Relaxed structures from a DFT study of interstitial Cr in Ge (Fd-3m)

They can include metastable forms and reference structures, such as a clean host or a free molecule. Learned potentials proposed many of the starting structures, and made any amorphous part.

A periodic cell (CrGe54, charge -2, net moment 4 μB), relaxed in HSE06 with forces of up to 0.20 eV/Å left:
55
Lattice="8.5147 -8.5147 0 8.5147 0 8.5147 0 -8.5147 8.5147" pbc="T T T"
Ge 7.795 -6.369 2.12
Ge 4.982 -3.559 2.117
Ge 2.097 -0.742 2.086
Ge 3.549 -4.976 3.549
Ge 9.222 -10.644 3.584
Ge 6.378 -7.803 3.552
Ge 10.634 -6.342 4.927
Ge 5.006 -0.734 4.926
Ge 7.802 -9.212 4.974
Ge 4.97 -6.382 4.973
Ge 2.137 -3.555 4.973
Ge 7.813 -3.541 4.963
Ge 9.212 -13.503 6.384
Ge 6.365 -10.649 6.386
Ge 12.084 -10.638 6.38
Ge 3.54 -7.81 6.399
Ge 9.24 -7.783 6.375
Ge 6.394 -4.962 6.405
Ge 13.475 -6.394 7.732
Ge 7.793 -12.072 7.782
Ge 4.973 -9.218 7.799
Ge 10.654 -9.217 7.771
Ge 2.129 -6.38 7.801
Ge 7.819 -6.385 7.795
Ge 4.968 -3.542 7.801
Ge 10.573 -3.453 7.864
Ge 7.89 -0.785 7.866
Ge 6.365 -13.504 9.201
Ge 12.055 -13.478 9.235
Ge 9.225 -10.645 9.2
Ge 6.394 -7.81 9.229
Ge 12.072 -7.798 9.206
Ge 9.224 -4.982 9.249
Ge 9.228 -16.303 9.25
Ge 3.567 -10.635 9.25
Ge 14.882 -10.648 9.255
Ge 10.632 -12.053 10.624
Ge 7.814 -9.236 10.619
Ge 13.465 -9.216 10.632
Ge 4.973 -6.382 10.599
Ge 10.652 -6.403 10.626
Ge 7.837 -3.517 10.612
Ge 12.005 -16.385 12.015
Ge 14.944 -13.436 12.025
Ge 9.214 -13.464 12.074
Ge 6.407 -10.656 12.069
Ge 12.042 -10.644 12.071
Ge 9.222 -7.823 12.065
Cr 13.461 -14.917 13.525
Ge 13.453 -12.039 13.459
Ge 10.641 -9.222 13.47
Ge 7.821 -6.418 13.456
Ge 9.227 -10.638 14.915
Ge 14.991 -16.435 15.002
Ge 11.95 -13.389 15.008

A periodic cell (CrGe54, charge +2, net moment 4 μB), relaxed in DD-RSH-CAM with forces of up to 0.10 eV/Å left:
55
Lattice="8.5147 -8.5147 0 8.5147 0 8.5147 0 -8.5147 8.5147" pbc="T T T"
Ge 7.798 -6.383 2.141
Ge 4.971 -3.553 2.14
Ge 2.082 -0.754 2.093
Ge 6.384 -7.805 3.547
Ge 3.55 -4.968 3.547
Ge 9.223 -10.645 3.58
Ge 7.795 -9.218 4.969
Ge 4.967 -6.387 4.954
Ge 10.613 -6.374 4.971
Ge 2.137 -3.556 4.969
Ge 7.799 -3.553 4.962
Ge 4.98 -0.737 4.968
Ge 9.223 -13.472 6.387
Ge 6.395 -10.649 6.386
Ge 12.052 -10.639 6.386
Ge 3.552 -7.801 6.37
Ge 9.225 -7.816 6.386
Ge 6.382 -4.971 6.369
Ge 7.81 -12.059 7.804
Ge 4.969 -9.219 7.78
Ge 10.637 -9.23 7.805
Ge 2.136 -6.385 7.781
Ge 7.797 -6.388 7.781
Ge 4.964 -3.554 7.78
Ge 13.48 -6.388 7.866
Ge 10.582 -3.487 7.886
Ge 7.866 -0.772 7.887
Ge 9.235 -16.28 9.227
Ge 6.402 -13.466 9.229
Ge 12.051 -13.47 9.199
Ge 14.86 -10.656 9.227
Ge 3.587 -10.631 9.228
Ge 9.224 -10.645 9.223
Ge 6.397 -7.817 9.2
Ge 12.045 -7.823 9.23
Ge 9.214 -5.008 9.226
Ge 10.643 -12.064 10.628
Ge 7.806 -9.224 10.628
Ge 4.967 -6.385 10.583
Ge 7.851 -3.504 10.604
Ge 13.477 -9.221 10.655
Ge 10.649 -6.391 10.655
Ge 12.017 -16.364 11.98
Ge 9.223 -13.468 12.045
Ge 14.947 -13.437 11.982
Ge 6.401 -10.643 12.045
Ge 12.047 -10.644 12.046
Ge 9.225 -7.82 12.046
Ge 13.47 -12.037 13.48
Ge 10.65 -9.219 13.477
Ge 7.834 -6.398 13.482
Cr 13.477 -14.906 13.577
Ge 9.225 -10.643 14.871
Ge 14.987 -16.403 14.979
Ge 11.979 -13.396 14.979

A periodic cell (CrGe54, charge +1, net moment 5 μB), relaxed in DD-RSH-CAM with forces of up to 0.18 eV/Å left:
55
Lattice="8.5147 -8.5147 0 8.5147 0 8.5147 0 -8.5147 8.5147" pbc="T T T"
Ge 7.798 -6.381 2.131
Ge 4.973 -3.553 2.132
Ge 2.076 -0.763 2.074
Ge 9.225 -10.643 3.587
Ge 6.383 -7.803 3.55
Ge 3.55 -4.969 3.55
Ge 7.794 -9.216 4.966
Ge 4.966 -6.387 4.956
Ge 10.61 -6.387 4.958
Ge 2.138 -3.558 4.966
Ge 7.797 -3.553 4.956
Ge 4.965 -0.738 4.959
Ge 9.227 -13.474 6.398
Ge 6.394 -10.643 6.397
Ge 12.053 -10.645 6.397
Ge 3.551 -7.803 6.381
Ge 9.22 -7.815 6.397
Ge 6.382 -4.97 6.381
Ge 7.808 -12.06 7.801
Ge 4.97 -9.217 7.787
Ge 10.639 -9.228 7.801
Ge 2.137 -6.384 7.787
Ge 7.795 -6.39 7.787
Ge 13.482 -6.387 7.842
Ge 4.962 -3.557 7.787
Ge 10.592 -3.498 7.856
Ge 7.857 -0.762 7.857
Ge 9.227 -16.288 9.229
Ge 6.398 -13.47 9.233
Ge 12.054 -13.475 9.22
Ge 3.58 -10.641 9.228
Ge 9.224 -10.644 9.227
Ge 14.867 -10.647 9.228
Ge 6.392 -7.813 9.22
Ge 12.051 -7.818 9.234
Ge 9.221 -5.001 9.228
Ge 10.641 -12.062 10.63
Ge 7.806 -9.226 10.63
Ge 13.475 -9.22 10.647
Ge 4.966 -6.386 10.605
Ge 10.649 -6.392 10.647
Ge 7.859 -3.494 10.587
Ge 11.996 -16.383 11.994
Ge 14.968 -13.417 11.992
Ge 9.222 -13.47 12.056
Ge 6.396 -10.642 12.057
Ge 12.051 -10.646 12.056
Ge 9.226 -7.818 12.056
Cr 13.484 -14.902 13.532
Ge 13.483 -12.035 13.472
Ge 10.651 -9.22 13.471
Ge 7.837 -6.386 13.472
Ge 9.225 -10.645 14.876
Ge 14.976 -16.392 14.978
Ge 11.989 -13.411 14.977

A periodic cell (CrGe54, net moment 4 μB), relaxed in DD-RSH-CAM with forces of up to 0.20 eV/Å left:
55
Lattice="8.5147 -8.5147 0 8.5147 0 8.5147 0 -8.5147 8.5147" pbc="T T T"
Ge 7.792 -6.381 2.125
Ge 4.97 -3.558 2.125
Ge 2.084 -0.753 2.092
Ge 9.222 -10.645 3.59
Ge 6.38 -7.807 3.554
Ge 3.544 -4.972 3.553
Ge 7.804 -3.548 4.95
Ge 7.795 -9.217 4.972
Ge 4.962 -6.39 4.96
Ge 10.613 -6.371 4.953
Ge 2.134 -3.558 4.972
Ge 4.981 -0.738 4.954
Ge 9.221 -13.486 6.396
Ge 6.38 -10.645 6.395
Ge 12.064 -10.644 6.394
Ge 3.541 -7.812 6.384
Ge 9.226 -7.803 6.394
Ge 6.388 -4.966 6.38
Ge 7.795 -12.071 7.793
Ge 4.962 -9.221 7.793
Ge 10.648 -9.221 7.794
Ge 2.131 -6.391 7.793
Ge 7.802 -6.384 7.79
Ge 13.483 -6.386 7.796
Ge 4.97 -3.553 7.789
Ge 10.582 -3.486 7.855
Ge 7.868 -0.773 7.856
Ge 9.226 -16.296 9.243
Ge 6.38 -13.485 9.227
Ge 12.059 -13.478 9.219
Ge 3.57 -10.64 9.242
Ge 9.222 -10.646 9.209
Ge 14.873 -10.644 9.239
Ge 6.391 -7.809 9.22
Ge 12.065 -7.804 9.224
Ge 9.226 -4.995 9.239
Ge 10.639 -12.06 10.617
Ge 7.808 -9.23 10.618
Ge 13.471 -9.216 10.634
Ge 4.97 -6.384 10.61
Ge 10.652 -6.399 10.634
Ge 7.856 -3.498 10.589
Ge 12.007 -16.373 12.014
Ge 14.969 -13.417 12.005
Ge 9.221 -13.469 12.051
Ge 6.397 -10.646 12.052
Ge 12.046 -10.642 12.053
Ge 9.228 -7.824 12.055
Ge 13.469 -12.03 13.456
Ge 10.642 -9.229 13.464
Ge 7.839 -6.402 13.46
Cr 13.497 -14.885 13.575
Ge 9.224 -10.646 14.891
Ge 14.997 -16.414 14.994
Ge 11.969 -13.385 14.99

A periodic cell (CrGe54, charge +4), relaxed in DD-RSH-CAM:
55
Lattice="8.5147 -8.5147 0 8.5147 0 8.5147 0 -8.5147 8.5147" pbc="T T T"
Ge 7.79 -6.385 2.145
Ge 4.968 -3.551 2.15
Ge 2.066 -0.774 2.088
Ge 6.384 -7.804 3.539
Ge 3.551 -4.966 3.539
Ge 9.222 -10.646 3.59
Ge 7.787 -9.218 4.982
Ge 4.968 -6.386 4.963
Ge 10.59 -6.384 4.98
Ge 2.147 -3.555 4.982
Ge 7.79 -3.552 4.972
Ge 4.974 -0.717 4.982
Ge 9.234 -13.464 6.398
Ge 6.399 -10.656 6.392
Ge 12.05 -10.63 6.391
Ge 3.558 -7.8 6.362
Ge 9.214 -7.823 6.398
Ge 6.376 -4.97 6.362
Ge 7.813 -12.056 7.824
Ge 4.97 -9.21 7.794
Ge 10.637 -9.23 7.823
Ge 2.138 -6.395 7.795
Ge 7.794 -6.378 7.794
Ge 4.962 -3.564 7.795
Ge 13.48 -6.387 7.857
Ge 10.587 -3.487 7.882
Ge 7.854 -0.776 7.882
Ge 9.225 -16.283 9.215
Ge 6.401 -13.462 9.219
Ge 12.038 -13.47 9.203
Ge 14.851 -10.656 9.216
Ge 3.593 -10.634 9.212
Ge 9.225 -10.643 9.22
Ge 6.407 -7.818 9.202
Ge 12.047 -7.825 9.222
Ge 9.219 -5.007 9.219
Ge 10.636 -12.062 10.643
Ge 7.814 -9.223 10.642
Ge 4.965 -6.388 10.594
Ge 7.862 -3.49 10.605
Ge 13.481 -9.221 10.667
Ge 10.66 -6.387 10.661
Ge 12.002 -16.358 11.968
Ge 9.213 -13.465 12.034
Ge 14.961 -13.449 11.978
Ge 12.049 -10.657 12.039
Ge 6.401 -10.629 12.037
Ge 9.24 -7.825 12.034
Cr 13.478 -14.906 13.486
Ge 13.472 -12.054 13.5
Ge 10.66 -9.221 13.489
Ge 7.864 -6.393 13.494
Ge 9.224 -10.643 14.856
Ge 14.991 -16.368 14.955
Ge 11.977 -13.427 14.956

A periodic cell (CrGe54, charge -2, net moment 2 μB), relaxed in DD-RSH-CAM with forces of up to 0.21 eV/Å left:
55
Lattice="8.5147 -8.5147 0 8.5147 0 8.5147 0 -8.5147 8.5147" pbc="T T T"
Ge 7.802 -6.363 2.119
Ge 4.988 -3.553 2.132
Ge 2.075 -0.751 2.07
Ge 6.388 -7.799 3.55
Ge 3.55 -4.973 3.55
Ge 9.213 -10.649 3.579
Ge 4.975 -0.766 4.926
Ge 7.8 -9.215 4.975
Ge 4.975 -6.383 4.959
Ge 10.619 -6.358 4.961
Ge 2.131 -3.558 4.955
Ge 7.814 -3.553 4.962
Ge 9.204 -13.492 6.375
Ge 12.053 -10.653 6.388
Ge 6.377 -10.649 6.402
Ge 3.554 -7.799 6.402
Ge 9.223 -7.801 6.4
Ge 6.393 -4.969 6.399
Ge 7.808 -12.062 7.788
Ge 4.976 -9.212 7.808
Ge 10.654 -9.218 7.792
Ge 2.128 -6.379 7.779
Ge 7.801 -6.397 7.804
Ge 13.494 -6.371 7.783
Ge 4.96 -3.552 7.784
Ge 7.861 -0.766 7.839
Ge 10.591 -3.482 7.863
Ge 9.215 -16.292 9.225
Ge 6.38 -13.478 9.221
Ge 12.049 -13.479 9.223
Ge 9.223 -10.644 9.222
Ge 14.866 -10.641 9.226
Ge 12.072 -7.795 9.211
Ge 9.227 -5 9.241
Ge 3.574 -10.641 9.252
Ge 6.394 -7.814 9.256
Ge 10.645 -12.051 10.623
Ge 7.821 -9.227 10.644
Ge 13.473 -9.208 10.637
Ge 4.955 -6.396 10.608
Ge 10.66 -6.403 10.637
Ge 7.847 -3.499 10.574
Ge 11.986 -16.398 12.015
Ge 14.95 -13.414 11.988
Ge 9.227 -13.467 12.066
Ge 6.407 -10.657 12.069
Ge 12.051 -10.642 12.067
Ge 9.234 -7.813 12.073
Cr 13.488 -14.909 13.542
Ge 13.472 -12.034 13.469
Ge 10.656 -9.209 13.478
Ge 7.816 -6.414 13.455
Ge 9.229 -10.638 14.891
Ge 14.965 -16.447 14.968
Ge 11.966 -13.392 15

A periodic cell (CrGe54, charge -1, net moment 3 μB), relaxed in DD-RSH-CAM with forces of up to 0.17 eV/Å left:
55
Lattice="8.5147 -8.5147 0 8.5147 0 8.5147 0 -8.5147 8.5147" pbc="T T T"
Ge 7.797 -6.371 2.128
Ge 4.981 -3.558 2.125
Ge 2.092 -0.75 2.07
Ge 9.226 -10.643 3.576
Ge 6.381 -7.802 3.558
Ge 3.55 -4.972 3.556
Ge 10.616 -6.356 4.933
Ge 4.99 -0.741 4.934
Ge 7.806 -9.214 4.966
Ge 4.97 -6.381 4.972
Ge 2.137 -3.552 4.968
Ge 7.806 -3.545 4.97
Ge 9.22 -13.489 6.389
Ge 6.381 -10.645 6.387
Ge 12.069 -10.639 6.39
Ge 3.542 -7.809 6.393
Ge 9.233 -7.797 6.385
Ge 6.388 -4.964 6.407
Ge 7.798 -12.069 7.789
Ge 4.973 -9.219 7.786
Ge 10.649 -9.218 7.782
Ge 2.132 -6.381 7.792
Ge 7.81 -6.389 7.79
Ge 13.478 -6.39 7.788
Ge 4.963 -3.546 7.796
Ge 10.594 -3.492 7.862
Ge 7.861 -0.765 7.868
Ge 9.224 -16.293 9.243
Ge 6.38 -13.489 9.221
Ge 12.047 -13.475 9.229
Ge 3.578 -10.643 9.238
Ge 9.224 -10.642 9.211
Ge 14.868 -10.649 9.25
Ge 6.392 -7.817 9.222
Ge 12.062 -7.807 9.224
Ge 9.222 -5 9.242
Ge 10.631 -12.058 10.627
Ge 7.807 -9.234 10.623
Ge 13.469 -9.214 10.645
Ge 4.974 -6.378 10.589
Ge 10.653 -6.4 10.641
Ge 7.85 -3.508 10.596
Ge 12.003 -16.38 11.996
Ge 14.952 -13.431 12.004
Ge 9.208 -13.46 12.072
Ge 6.406 -10.655 12.069
Ge 12.04 -10.643 12.063
Ge 9.225 -7.827 12.061
Cr 13.468 -14.919 13.541
Ge 13.472 -12.029 13.454
Ge 10.642 -9.225 13.476
Ge 7.834 -6.404 13.459
Ge 9.225 -10.644 14.91
Ge 14.993 -16.421 14.983
Ge 11.968 -13.385 14.976

A periodic cell (CrGe54, charge +4, net moment 4 μB), relaxed in DD-RSH-CAM with forces of up to 0.26 eV/Å left:
55
Lattice="8.5147 -8.5147 0 8.5147 0 8.5147 0 -8.5147 8.5147" pbc="T T T"
Ge 7.784 -6.388 2.139
Ge 4.968 -3.546 2.149
Ge 2.055 -0.769 2.074
Ge 6.378 -7.806 3.535
Ge 3.557 -4.966 3.535
Ge 9.225 -10.643 3.582
Ge 7.783 -9.224 4.975
Ge 4.968 -6.386 4.97
Ge 10.571 -6.383 4.976
Ge 2.152 -3.549 4.975
Ge 7.79 -3.544 4.978
Ge 4.966 -0.714 4.973
Ge 9.249 -13.459 6.392
Ge 6.396 -10.657 6.39
Ge 12.052 -10.631 6.39
Ge 3.556 -7.805 6.362
Ge 9.199 -7.829 6.394
Ge 6.378 -4.966 6.364
Ge 7.815 -12.063 7.822
Ge 4.968 -9.219 7.799
Ge 10.633 -9.228 7.823
Ge 2.143 -6.392 7.8
Ge 7.79 -6.38 7.801
Ge 13.48 -6.385 7.844
Ge 4.964 -3.554 7.799
Ge 10.576 -3.474 7.89
Ge 7.869 -0.783 7.889
Ge 9.223 -16.278 9.211
Ge 6.396 -13.463 9.217
Ge 12.046 -13.467 9.204
Ge 14.861 -10.654 9.217
Ge 3.585 -10.633 9.218
Ge 9.223 -10.646 9.217
Ge 6.403 -7.822 9.203
Ge 12.052 -7.826 9.217
Ge 9.225 -5.01 9.213
Ge 10.629 -12.069 10.647
Ge 7.818 -9.22 10.647
Ge 4.968 -6.386 10.612
Ge 7.878 -3.487 10.589
Ge 13.481 -9.227 10.664
Ge 10.666 -6.386 10.654
Ge 11.971 -16.373 11.964
Ge 9.195 -13.465 12.033
Ge 14.992 -13.429 11.967
Ge 12.042 -10.657 12.035
Ge 6.407 -10.632 12.035
Ge 9.254 -7.824 12.031
Cr 13.474 -14.911 13.549
Ge 13.479 -12.061 13.491
Ge 10.659 -9.23 13.492
Ge 7.877 -6.388 13.486
Ge 9.224 -10.643 14.862
Ge 15.025 -16.394 14.964
Ge 11.942 -13.402 14.967

A periodic cell (CrGe54, charge -2, net moment 4 μB), relaxed in DD-RSH-CAM with forces of up to 0.20 eV/Å left:
55
Lattice="8.5147 -8.5147 0 8.5147 0 8.5147 0 -8.5147 8.5147" pbc="T T T"
Ge 7.791 -6.373 2.122
Ge 4.979 -3.562 2.115
Ge 2.079 -0.762 2.068
Ge 9.223 -10.643 3.597
Ge 6.375 -7.803 3.558
Ge 3.55 -4.978 3.551
Ge 10.636 -6.358 4.934
Ge 4.993 -0.731 4.934
Ge 7.801 -9.212 4.972
Ge 4.967 -6.383 4.973
Ge 2.139 -3.556 4.969
Ge 7.806 -3.546 4.967
Ge 9.217 -13.499 6.386
Ge 6.369 -10.648 6.389
Ge 12.078 -10.642 6.384
Ge 3.539 -7.809 6.402
Ge 9.234 -7.791 6.38
Ge 6.387 -4.966 6.411
Ge 13.477 -6.393 7.749
Ge 7.795 -12.072 7.78
Ge 4.974 -9.217 7.793
Ge 10.65 -9.221 7.774
Ge 2.129 -6.38 7.799
Ge 7.818 -6.385 7.792
Ge 4.965 -3.543 7.803
Ge 10.57 -3.453 7.864
Ge 7.888 -0.79 7.869
Ge 9.223 -16.3 9.249
Ge 6.37 -13.501 9.209
Ge 12.052 -13.478 9.239
Ge 3.572 -10.638 9.246
Ge 9.223 -10.647 9.207
Ge 6.394 -7.81 9.228
Ge 12.069 -7.802 9.21
Ge 9.226 -4.99 9.245
Ge 14.873 -10.646 9.257
Ge 10.632 -12.055 10.632
Ge 7.813 -9.234 10.622
Ge 13.467 -9.212 10.634
Ge 4.976 -6.38 10.6
Ge 10.657 -6.4 10.623
Ge 7.864 -3.491 10.588
Ge 11.992 -16.399 11.996
Ge 14.967 -13.412 12.002
Ge 9.212 -13.472 12.075
Ge 6.401 -10.656 12.067
Ge 12.048 -10.641 12.071
Ge 9.226 -7.815 12.06
Cr 13.47 -14.907 13.515
Ge 13.463 -12.039 13.461
Ge 10.642 -9.22 13.47
Ge 7.822 -6.407 13.455
Ge 9.225 -10.639 14.908
Ge 14.99 -16.425 15.007
Ge 11.957 -13.394 15.014
